Calculations on RhBi2 (P31m) with PBEsol yield a magnetization M of 0.00 μ_B/atom. Calculations on Mo$_{2}$GeC (R$\bar{3}$m) with r2SCAN yield a theoretical density of 8.54 g/cm³, a cohesive energy of the solid of 5.70 eV/atom and an electronic density of states at the Fermi level N(E$_{F}$) of 0.546 per eV per atom. Calculations on Cu$_{3}$PSe$_{3}$S (Cm) with r2SCAN yield a ΔE$_{f}$ of -0.24 eV/atom. Calculations on potassium carbodiimide (K$_{2}$CN$_{2}$) (C2/m) with r2SCAN+rVV10 yield a magnetization M of 0.00 μ_B/atom. Calculations on the Cu$_{2}$Nb$_{7}$TcO$_{20}$F (11$\bar{1}$) surface (Cm) with r2SCAN yield a surface energy of 0.98 J m⁻². Calculations on the (10$\bar{1}$4) facet of cobalt aluminum oxide CoAl$_{3}$O$_{6}$ (R3) (without spin polarization) with r2SCAN (remark: may be polar) yield a surface energy of 2.45 J m⁻². Calculations on a neutral Se vacancy in CdIn4As4Se (R3m) (Se-rich) with r2SCAN+rVV10 yield an E$_{f}$ of 2.85 eV. Calculations on the barium strontium carbide BaSrC$_{3}$ (P$\bar{1}$) with r2SCAN yield a ΔE$_{f}$ of -0.13 eV/atom. Calculations on the indium aluminum phosphide InAlP$_{2}$ (P$\bar{4}$m2) with r2SCAN+rVV10 yield a cell volume per atom of 22.8 Å³ per atom. With r2SCAN+rVV10, we obtain for the thallium niobium oxide TlNb$_{3}$O$_{8}$ (C2/m) a theoretical density of 5.54 g/cm³, an E$_{hull}$ (compound itself excluded from the hull) of 20 meV atom⁻¹ and a cohesive energy of the solid of 6.47 eV/atom. Calculations on Co32Si15B (Pm) with r2SCAN yield a magnetization M of 0.54 μ_B/atom. Calculations on the La$_{3}$CuSiS$_{7}$ (20$\bar{2}$1) surface (P6$_{3}$) with r2SCAN yield a surface energy of 0.77 J m⁻². With r2SCAN, we obtain for beta-pentalithium aluminate a theoretical density of 2.27 g/cm³, an E$_{hull}$ (compound itself excluded from the hull) of 6 meV atom⁻¹ and a cohesive energy of the solid of 4.67 eV/atom. In the lab, Li5AlO4 (phase not stated) shows a density of 2.22 g/cm³. With r2SCAN, we obtain for the nickel copper phosphide Ni$_{5}$CuP$_{4}$ (I$\bar{4}$m2) a shear modulus of elasticity of 46 GPa and a modulus of elasticity in tension of 125 GPa. With PBEsol, we obtain for K3BeF5 (I4/mcm) a cell volume per atom of 15.0 Å³ per atom. Experiment gives K3BeF5 (P4/ncc) a volume of 15.38 Å³/atom (diffraction). Calculations on Mn3Re2O10 (R-3m) with r2SCAN+rVV10 yield a magnetization M of 0.00 μ_B/atom. Calculations on the thorium cobalt carbide ThCoC$_{2}$ (Amm2) with r2SCAN yield a shear modulus of elasticity of 98 GPa and a modulus of elasticity in tension of 252 GPa. With r2SCAN, we obtain for the (110) facet of magnesium manganese oxide Mg$_{2}$MnO$_{4}$ (P4$_{1}$22) a surface energy of 1.21 J m⁻². Calculations on the (11$\bar{2}$) facet of chromium titanium tantalum oxide CrTiTaO$_{6}$ (Pc) with r2SCAN+U yield an energy of adsorption of NH$_{3}$ at a metal or metalloid ion site of -1.82 eV. With r2SCAN+U, we obtain for Ni(BF$_{4}$)F (I$\bar{4}$) (remark: the magnetic order is undecided) a maximum on-site magnetic moment of 1.76 μB, a magnetisation μ$_{0M}$ of 0.29 T and an E(lowest non-FM order) − E(FM) of 0.0 meV per magnetic atom. Calculations on the niobium chromium silicide NbCrSi (P$\bar{6}$2m) with r2SCAN yield a maximum on-site magnetic moment of 2.36 μB, a magnetisation μ$_{0M}$ of 0.58 T, a magnitude of the spin polarisation P at the Fermi energy of 28 % and an E(lowest non-FM order) − E(FM) of 44 meV per magnetic atom. With r2SCAN, we obtain for Ti4Mo5Al23 (P4/mmm) a cell volume per atom of 15.2 Å³ per atom. With r2SCAN, we obtain for the (102) facet of Ir-Be-Ga-Al compound Ir$_{6}$BeGa$_{4}$Al (P2$_{1}$) an E$_{vac}$ − E$_{F}$ of 4.86 eV. Calculations on Pr$_{2}$C$_{24}$Br$_{5}$ (C2/m) with r2SCAN+rVV10 yield a cell volume per atom of 13.8 Å³ per atom.